Simulation summary

Calculations on RbAc$_{2}$CoO$_{5}$ [P4/mbm] with r2SCAN+U yield a formation energy of -2.7 eV/atom. With r2SCAN meta-GGA, we obtain for Ta$_{3}$Pt$_{4}$ [I4/mmm] a formation energy of -0.7 eV/atom. Calculations on Zn$_{5}$In$_{2}$S$_{8}$ [I$\bar{4}$m2] with r2SCAN meta-GGA yield a formation energy of -0.9 eV/atom. With r2SCAN meta-GGA, we obtain for SrCO3 [C2/m] a formation energy of -2.4 eV/atom. Experiment gives SrCO3 (Pnma) a formation enthalpy of -1233 kJ/mol (powder, 298.15 K, acid solution calorimetry). Calculations on RhPtSb6 [C2/m] with r2SCAN+rVV10 yield a formation energy of -0.4 eV/atom. Calculations on Ca$_{2}$RhGa$_{6}$ [C2/m] with r2SCAN meta-GGA yield a formation energy of -0.5 eV/atom. With r2SCAN+rVV10, we obtain for Th$_{2}$CCl$_{3}$ [C2/m] a formation energy of -1.9 eV/atom. With r2SCAN meta-GGA, we obtain for Co$_{2}$Ni$_{9}$Zn [P4/mmm] a formation energy of 0.0 eV/atom. With r2SCAN meta-GGA, we obtain for Hf$_{2}$TiNi$_{3}$PdAs$_{4}$ [Pm] a formation energy of -0.8 eV/atom. Calculations on BaLaMg$_{2}$Ru [P4/mmm] with r2SCAN meta-GGA yield a formation energy of -0.1 eV/atom. With r2SCAN+U, we obtain for LiU$_{2}$O$_{6}$ [Pnn2] a formation energy of -3.1 eV/atom. Calculations on C$_{8}$H$_{8}$Br$_{2}$CoN$_{4}$ [I4$_{1}$22] with r2SCAN+rVV10 yield a formation energy of -0.1 eV/atom.